Computed values

pyrochlore-type La2Zr2O7 / HSE / computed E_gap: 5.65 eV
orthorhombic MgSiN2 (Pna21) / HSE / computed E_gap: 5.57 eV; vs experimental value: band gap = 5.6 eV (wurtzite-type superstructure, orthorhombic, powder, X-ray absorption and emission spectroscopy)
DyPdSb (F-43m, #216) / r²SCANh (remark: 4f levels left out) / computed E_gap: 0.60 eV
AlAsS (Pbam, #55) / HSE / computed E_gap: 2.22 eV
CsAs3O6 (P21, #4) / HSEsol / computed E_gap: 5.05 eV
Ca2PtSi3 (P6/mmm, #191) / r²SCAN / computed E_gap: 0.00 eV
BaEuWO5 (Pnma) / r²SCAN / computed E_gap: 0.00 eV
Cs4K3Mg6F19 (I4/mmm, #139) / r²SCAN+rVV10 / computed E_gap: 7.28 eV